Calculated properties

crystal & space group & method & bulk modulus [GPa] & expt. \\
\hline
GaTi₄SiN₂ & P-6m2 & PET-OMat-S (machine-learned potential) & 162 & - \\
PtRuHfSc & F-43m & MACE-MPA-0 (machine-learned potential) & 172 & - \\
MoBaO₄ & P2₁/m & PBEsol & 39 & MoBaO4 (scheelite, I41/a): bulk modulus 56 GPa (high-pressure synchrotron powder X-ray diffraction) \\
MgCaSrP₂ & Cmc2₁ & PET-MAD-S 1.6 (machine-learned potential) & 46 & - \\
Zn₄MgS₃Te₂ & I-4m2 & PBEsol & 61 & - \\
Ga₃InN₂As₂ & R3m & PET-MAD-S 1.6 (machine-learned potential) & 88 & - \\
Ir₂LaBaGe₆ & Amm2 & PBEsol & 104 & - \\
Al₂GaSc₃N₆ & P-3m1 & r²SCAN & 233 & - \\
Sn₂InCuO₆ & R3 & PBEsol & 131 & - \\
AlPtTa & Imma & PET-OMat-S (machine-learned potential) & 200 & - \\
Sn₃ZnSr & I4mm & PET-OMAD-S (machine-learned potential) & 46 & - \\
InAg₂Ca & Fm-3m & PBEsol & 65 & - \\
ordered Ge₀.₅Si₀.₅O₂ & Cmmm & PBEsol & 262 & - \\
SnFeMnTa & F-43m & optPBE-vdW & 204 & - \\
SnPt₅Sb & P4/mmm & HSE06 & 200 & - \\
Zn2SiO4 & I-42m & PBEsol & 108 & - \\
Sr6S5Se & C2/m & PBEsol & 52 & - \\
Al₈Pt₃Hg & Pm-3m & MACE-MPA-0 (machine-learned potential) & 102 & - \\
SnTiLi₄N₄ & C2/m & MACE-MPA-0 (machine-learned potential) & 113 & - \\
Mo₂SrSi₂C & P4/mmm & PBEsol & 156 & - \\
BiSbSe2Te & P21/m & HSE06+D3(BJ) & 41 & BiSbSe2Te (alloy, R-3m): bulk modulus 46.5 GPa (high-pressure X-ray diffraction) \\
ordered Mg₀.₅Cd₀.₅Sc & P4/mmm & PBEsol & 63 & - \\
V₃HfS₆ & R-3 & PBEsol & 61 & - \\
WBaF₆ & Fm-3m & LDA & 61 & - \\
AlMo₂W & P4₂/mmc & PBEsol & 249 & - \\
LiInS2 & R3m & PBEsol & 37 & - \\
ScLu₂Li₃Te₆ & P-31m & MACE-MPA-0 (machine-learned potential) & 33 & - \\
Zn₂ZrY & P4/mmm & SevenNet-0 (machine-learned potential) & 78 & - \\
BiLa₃Sc₄O₁₂ & P1 & r²SCAN & 136 & - \\
HfTi3CN3 & Pm-3m & LDA & 308 & - \\
Zn₂SrN₂ & P-3m1 & PBEsol & 122 & - \\
MgCaPH & P4/nmm & PBEsol & 48 & - \\